Compound & Symmetry & Case & Method & Result & experimental value \\
\hline
cubic V2O3 & Ia-3 & - & DFT (PBEsol) & density of states within about 0.4 eV of the Fermi energy 0.700 states/eV per atom; near-EF spin polarization 94.85 %; maximum local spin moment 1.565 μ_B & ordered moment = 0.71 μB (cubic bixbyite, for V, 4 K, neutron powder diffraction) \\
orthorhombic SnGeO4 & Cmmm & +3% uniaxial strain along [001], other dimensions held & DFT (PBE) & lowest zone-centre optic mode frequency (negative when imaginary) 93.95 cm-1 & - \\
Al2B2N3P & Pmm2 & - & rev-vdW-DF2 & lowest zone-centre optic mode frequency (negative when imaginary) -171.5 cm-1 & - \\
tetragonal Ti2PbCaO6 & P4mm & - & DFT (r2SCAN) & calculated VBM–CBM gap 2.34 eV & - \\
chalcopyrite ZnGeP2 & I-42d & - & DFT (PBEsol) & cell length a 5.426 angstrom; c 10.71 angstrom; crystallographic density Dx 4.213 g/cm³; mean NN distance 2.336 angstrom; shortest Ge nearest-neighbour distance 2.332 angstrom; longest Ge–X distance (X = first-shell neighbor) 2.332 angstrom & a = 5.465 Å, density = 4.146 g/cm³ (single crystal) \\
rhombohedral CoPtSi4 & R-3m & - & DFT (PBEsol) & density of states within about 0.2 eV of the Fermi energy 0.195 states/eV per atom & - \\
tetragonal Ni3Co3Fe2 & P-4m2 & - & vdW-DF-cx & volume per atom 10.6 Å³/atom & - \\
trigonal ScAgCs2Cl6 & P-3m1 & - & PET-OMat-S (machine-learned potential) & lowest zone-centre optic mode frequency (negative when imaginary) 27.01 cm-1 & - \\
trigonal SnSi11 & P3m1 & -1.5% biaxial strain in the (0001) plane & DFT (r2SCAN) & volume per atom 20.6 Å³/atom & - \\
orthorhombic NiCoB2 & Pmn21 & - & DFT (PBEsol) & volume per atom 7.7 Å³/atom & - \\
tetragonal Li2NaKSe2 & P4mm & +1% biaxial strain in the (001) plane & DFT (PBE) & volume per atom 23.0 Å³/atom & - \\
Al2SeS & - & 2D form, +0.75% biaxial strain in its plane & PBE+D3 & valence band maximum below the vacuum level 5.98 eV & - \\